Computed values

Within SevenNet-0 (machine-learned potential), ilmenite-type zinc metagermanate is found to have a volume of 10.4 Å3/atom.

Within rigid-ion Morse (force field), GeSiO4 (space group Imm2) is found to have a volume of 19.6 Å3/atom.

ordered Zr0.75Hf0.25O2 (space group C2/c) was studied in DFT (PBEsol), where its volume equals 11.0 Å3/atom.

Within PET-OMat-S (machine-learned potential), Nb2Zr2N3 (space group I4/mmm) (+3.6% uniaxial strain along [110]) is found to have a volume of 13.1 Å3/atom.

Within SevenNet-0 (machine-learned potential), ZrNiSn (space group P-62m) is found to have a volume of 18.0 Å3/atom. In experiments on ZrNiSn (F-43m), the volume is 19.04 Å³/atom (diffraction).

Within DFT (PBEsol), palmierite-type Sr3P2O8 is found to have a volume of 12.7 Å3/atom. In experiments on Sr3P2O8 (R-3m), the volume is 12.76 Å³/atom (diffraction).

MnFeNi (space group I4mm) was studied in MEAM (force field), where its volume equals 11.8 Å3/atom.

Within PBEsol+D3(BJ), germanium carbide (space group P6_3/mmc) (initial structure: P63/mmc) is found to have a volume of 16.9 Å3/atom.

Within DFT (PBE), wurtzite CdTe (space group P63mc) (started as wurtzite) is found to have a volume of 35.9 Å3/atom. In experiments on CdTe (F-43m), the volume is 34.01 Å³/atom (diffraction).

ordered Sn0.5Ge0.25Si0.25 (space group Pmm2) (biaxially strained by -1.5% in the (001) plane) was studied in GFN1-xTB (tight binding), where its volume equals 27.3 Å3/atom.

Within PBE+D3(BJ), ordered Zr0.5Ti0.5Se2 (space group P2/m) (biaxially strained by +3% in the (100) plane) is found to have a volume of 23.4 Å3/atom. When unstrained Zr0.5Ti0.5Se2 (P2/m) is measured, the volume is 23.13 Å³/atom (diffraction).

CsCl-type cesium bromide (space group Pm-3m) was studied in DFT (PBE), where its volume equals 42.2 Å3/atom.

Within MACE-MPA-0 (machine-learned potential), Hf2TiO6 (space group Immm) (at 4 GPa) is found to have a volume of 10.2 Å3/atom.

Within GFN1-xTB (tight binding), NbWMo2S8 (space group Pmm2) is found to have a volume of 17.2 Å3/atom.

Within PET-OMat-S (machine-learned potential), ilmenite cadmium metastannate ([0001] axis strained uniaxially by +1.5%) is found to have a volume of 13.7 Å3/atom.

Within DFT (PBEsol), ordered Ba0.5Ca0.5F2 (space group R-3m) (biaxially strained by -0.75% in the (11-20) plane) is found to have a volume of 16.3 Å3/atom.

Within DFT (LDA), SnGeO2 (space group Cmc21) (at 2 GPa) is found to have a volume of 14.6 Å3/atom.

Within PET-OMAD-S+D3(BJ) (machine-learned potential), ordered In0.5Ga0.5P0.5Sb0.5 (space group P3m1) is found to have a volume of 26.0 Å3/atom.

TaSnTe4 (space group P2/m) was studied in PBE+D3(BJ), where its volume equals 29.3 Å3/atom.

ZnIn2GeO6 (space group P-6m2) was studied in DFT (PBE), where its volume equals 12.5 Å3/atom.

Ir2TlPb2 (space group P-3m1) ([0001] axis strained uniaxially by +2.4%) was studied in PET-OMat-S (machine-learned potential), where its volume equals 22.7 Å3/atom.

Within DFT (PBE), ordered Ga0.5Al0.5N (space group P3m1) is found to have a volume of 11.2 Å3/atom.

InLiO (space group C2/m) (at 4 GPa) was studied in PET-OMat-S (machine-learned potential), where its volume equals 15.7 Å3/atom.

ZrSi3Ge4 (space group P3m1) was studied in DFT (PBEsol), where its volume equals 23.0 Å3/atom.

AlBN2 (space group P-4m2) (biaxially strained by +2% in the (110) plane) was studied in r2SCAN+D3(BJ), where its volume equals 8.2 Å3/atom.

A15 Nb3Sb was studied in DFT (PBE), where its volume equals 18.6 Å3/atom. Experiment gives it a volume of 18.24 Å³/atom (diffraction).

ordered W0.5Mo0.5STe (space group P3m1) (biaxially strained by +3% in the (0001) plane) was studied in PBE+D3(BJ), where its volume equals 21.4 Å3/atom.

Within MACE-MPA-0 (machine-learned potential), Al2NAs (space group Pmn21) (remark: doubtful: it relaxed to a cell whose proportions differ from the given one's by over 8%) is found to have a volume of 15.6 Å3/atom.

ordered In0.5Ga0.5Se0.5Te0.5 (space group R3m) (biaxially strained by -2.4% in the (0001) plane) was studied in PET-OMat-S+D3(BJ) (machine-learned potential), where its volume equals 28.5 Å3/atom.

Within DFT (LDA), In2GaAlO6 (space group P-6m2) is found to have a volume of 11.0 Å3/atom.

CaHfPd4P4 (space group C2/m) (-1% uniaxial strain along [010]) was studied in DFT (PBE), where its volume equals 16.9 Å3/atom.

10H-zinc sulfide was studied in Stillinger-Weber (force field), where its volume equals 19.7 Å3/atom. In the lab, it shows a volume of 19.76 Å³/atom (10-layer polytype, diffraction).